SnO (space group I4/m) | rev-vdW-DF2 | cell volume per atom: 22 Å3/atom; vs measured: SnO (P4/nmm): volume = 17.46 Å³/atom (diffraction)